Calculated properties

formula & symmetry & system & method & remark & result & measured \\
\hline
Li$_4$MoCrO$_8$ & Amm2 & ε_[010] = -0.8%, uniaxial & PBEsol & - & hole mass (harmonic mean over directions) 2.699 m_e; energy relative to the unstrained cell 0.257 meV/atom; uniaxial stress, positive in tension -0.603 GPa & - \\
Hf$_3$ZrS$_6$Se$_2$ & Cm & under biaxial strain of +2.4% in the (100) plane & PBE+D3(BJ) & - & lattice constant a 24.03 Å; lattice constant b 3.726 Å; lattice constant c 6.436 Å; density 5.839 g/cm³; mean distance to the nearest neighbour 2.576 Å; shortest distance from Hf to its first shell of neighbours 2.552 Å & - \\
zinc blende AlAs & - & - & PBE+D3(BJ) & - & mean electronic relative permittivity 9.324 & electronic permittivity 8.16 (sphalerite, extrapolated to high frequency) \\
Hg3SSe2 & I-4m2 & - & r2SCAN & - & shear modulus (Hill average) 13.43 GPa; Young's modulus (Hill average) 37.11 GPa; elastic constant C11 76.11 GPa; elastic constant C12 33.59 GPa; elastic constant C13 47.44 GPa; elastic constant C33 61.26 GPa & - \\
WV$_3$O$_8$ & C2/m & - & r2SCAN & - & density of states within about 0.4 eV of the Fermi level 0.364 states/eV per atom; spin polarisation near the Fermi level 97.60 %; largest spin moment on one atom 1.623 μB & - \\
Pt$_2$Ge & P6$_3$/mmc & at 4.5 GPa & PBE & - & density of states within about 0.2 eV of the Fermi level 0.570 states/eV per atom & - \\
K2ClBr & R-3m & +1% biaxial strain in the (0001) plane, other dimensions held & HSE06@PBE & - & calculated band gap 5.67 eV & - \\
rock salt InN & Fm$\bar{3}$m & starting from the Pmmn structure & PBEsol & doubtful: it includes the strain energy of another functional's geometry & energy of formation 0.13 eV/atom & InN (P63mc): formation enthalpy -0.104 eV/atom (298 K) \\
Li$_3$NbS$_4$ & P$\bar{4}$3m & under biaxial strain of +2.25% in the (001) plane & PBE & - & calculated smallest direct gap 3.057 eV & - \\
SnAl$_2$ & Immm & at 4 GPa & PBE & - & lattice constant a 3.035 Å; lattice constant b 3.876 Å; lattice constant c 9.957 Å; density 4.895 g/cm³; mean distance to the nearest neighbour 2.874 Å; shortest distance from Sn to its first shell of neighbours 3.035 Å & - \\
CaSO4 & F-43m & +1% uniaxial strain along [001], other dimensions held & MACE-MPA-0+D3(BJ) (machine-learned potential) & - & energy relative to the unstrained cell 0.380 meV/atom; uniaxial stress, positive in tension 0.476 GPa & - \\
ordered Cd$_{0.75}$Hg$_{0.25}$Te & Pm & - & PBE & - & volume 36.1 Å³/atom & - \\
ScCoF$_5$ & Cmcm & - & PBE+U & - & largest spin moment on one atom 2.810 μB & - \\
In$_2$Ga$_2$Sb$_3$P & R3m & ε_[11$\bar{2}$0] = +1.5%, uniaxial & PBE & - & calculated band gap 0.00 eV & - \\
scheelite-type AgTcO$_4$ & I4$_1$/a & - & PBEsol & - & volume 13.1 Å³/atom & volume 13.84 Å³/atom (100 K, diffraction) \\
PdPtGeSi & Pm & - & SevenNet-0 (machine-learned potential) & without LO-TO splitting & top optical phonon 327 cm-1 & - \\
InSbS$_3$ & - & 2D sheet, constrained to the InSbSe$_3$ lattice & MACE-MPA-0 (machine-learned potential) & without LO-TO splitting & top optical phonon 291 cm-1 & - \\
TiMoTe$_4$ & P$\bar{3}$m1 & under biaxial strain of -3% in the (0001) plane & rev-vdW-DF2 & - & calculated band gap 0.00 eV & - \\
Fe$_2$Ni & P$\bar{3}$m1 & - & EAM (force field) & - & volume 11.4 Å³/atom & - \\
TaSbO5 & I4mm & at 10 GPa & PBEsol & - & change in volume -7.553 % & - \\
RuCoNi$_2$Si$_8$ & P4mm & -4.5% biaxial strain parallel to (100), zero out-of-plane strain & PBEsol & - & density of states within about 0.4 eV of the Fermi level 0.254 states/eV per atom; energy relative to the unstrained cell 79.15 meV/atom; mean in-plane stress, positive in tension -23.59 GPa & - \\
Ti$_2$W$_3$ & C2/m & - & MACE-MPA-0 (machine-learned potential) & - & shear modulus (Hill average) 72.12 GPa; Young's modulus (Hill average) 194.1 GPa & - \\
Ca2TiSnO6 & I4/m & - & LDA+U & - & mean electron mass 0.63 m_e & - \\
CuBiPCl & P3m1 & - & MACE-MPA-0+D3(BJ) (machine-learned potential) & doubtful: it relaxed to a cell whose proportions differ from the given one's by over 8% & volume 20.0 Å³/atom & - \\